Computed values

Compound, Space group, Case, Functional, Remark, Result, experiment
Mn5CuGe2 (manganese copper germanide), "Amm2, #38", uniaxially strained by -3% along [010], MACE-MPA-0 (machine-learned potential), -, volume 12 Å³ per atom, -
Mn2PbAl intermetallic, "P4/mmm, #123", -, HSE06, doubtful: it includes the strain energy of another functional's geometry, formation energy 0.2 eV per atom, -
Ca2Ga2O5 (calcium gallium oxide), "Ima2, #46", (001)-plane biaxial strain: +2%, PBEsol, -, "energy relative to the unstrained cell 7.706 meV/atom; mean in-plane stress, positive in tension 5.225 GPa", -
Ca4SbBr5, C2/m, +1.5% uniaxial strain along [010], rSCAN, -, computed smallest direct gap 1.843 eV, -
InB2 (indium boride), "P6/mmm, #191", -, HSE06, -, density of states within about 0.2 eV of the Fermi level 0.176 states/eV per atom; mean Fermi velocity 17.46 10⁵ m/s, -
Pt2SnGeSe2, P21, -1.5% biaxial strain in the (001) plane, Hartree-Fock, -, computed smallest direct gap 6.162 eV, -
Pd3Al, P63/mmc, -, MACE-MPA-0 (machine-learned potential), -, elastic constant C44 9.30 GPa; Poisson's ratio (Hill average) 0.423, -
Si3Mo2C2N3, "R3m, #160", under 16 GPa, PBEsol, -, density of states within about 0.2 eV of the Fermi level 0.216 states/eV per atom, -
Mn2CuAu3, Cmmm, +1.2% shear strain between [001] and [100], PBEsol, -, mean distance to the nearest neighbour 2.719 Å; shortest distance from Cu to its first shell of neighbours 2.719 Å; longest distance from Cu to its first shell of neighbours 2.879 Å, -
HfTi3O8, C222, -, PBEsol, -, formation energy -3.3 eV per atom, -
scheelite-type calcium molybdenum oxide, -, (001)-plane biaxial strain: -1%, PBEsol, without LO-TO splitting, highest zone-center phonon frequency 878 cm⁻¹, unstrained CaMoO4 (I41/a): highest zone-centre phonon = 877 cm⁻¹ (Raman spectroscopy)
In5BiS9 (indium bismuth sulfide), "Cm, #8", -, MS-PBEl, doubtful: it includes the strain energy of another functional's geometry, formation energy -0.4 eV per atom, -